compound; symmetry; system; measured; method; average volume per atom [Å^3/atom]
AlGa5As6; Pm; -; -; DFT-PBEsol; 23
ordered ZnS0.5Se0.5; P3m1; -; -; DFT-r2SCAN; 21
ordered In0.5Al0.5As0.5Sb0.5; Pmm2; -; -; MACE-MPA-0 (machine-learned potential); 29
ordered Ga0.5Al0.5Bi; P-4m2; +1% [001] uniaxial strain; -; DFT-PBE; 34
ordered Si0.5Ge0.5; Cm; (001) in-plane biaxial strain of +2%; -; GFN1-xTB (tight binding); 24
wurtzite CdTe; P6_3mc; -; CdTe (F-43m): volume = 34.01 Å³/atom (diffraction); MACE-MPA-0 (machine-learned potential); 37
NaCl-type CsF; -; P = 2 GPa; CsF (Fm-3m) at ambient pressure: volume = 27.11 Å³/atom (diffraction); DFT-r2SCAN; 25
Ti3C2Si MAX phase; -; -; volume = 12.06 Å³/atom (diffraction); DFT-PBE; 12
WTiO5; Pmn2_1; -; -; DFT-PBE; 14
Y2BiSbO7; Imma; -; -; DFT-PBE; 14
PbSiC2; P-6m2; -; -; rev-vdW-DF2; 18
BiSb3SeTe5; Cm; (100) in-plane biaxial strain of -4.5%; -; SevenNet-0+D3(BJ) (machine-learned potential); 30
ordered GeS0.5Te0.25Se0.25; Pm; -; -; rVV10; 25
ZrSe2; Pca2_1; -; -; PBE+D3(BJ); 23
Al6Cu2Mo2Ta; Cm; (001) in-plane biaxial strain of +1.6%; -; PET-OMat-S (machine-learned potential); 15
ReTe2; P-3m1; -; -; rVV10; 27
ZrMoP2; Imm2; -; -; PBE+rVV10L; 16
SnO2; P3_221; -; SnO2 (P42/mnm): volume = 11.92 Å³/atom (diffraction); MACE-MPA-0 (machine-learned potential); 19
ordered TiS1.5Se0.5; P3m1; -; -; DFT (LDA); 18
InAu2; I4/mmm; -; -; LAK; 21
MgZnAl4O8; Cm; -; -; DFT-PBE; 10
Pb3SiGe4; P3m1; -; -; PBE+D3(BJ); 30
Pt5AgCu3Al3; P2/m; -1% biaxial strain in the (100) plane; -; MACE-MPA-0 (machine-learned potential); 14
AgPtRu2; P3m1; -; -; DFT-PBEsol; 15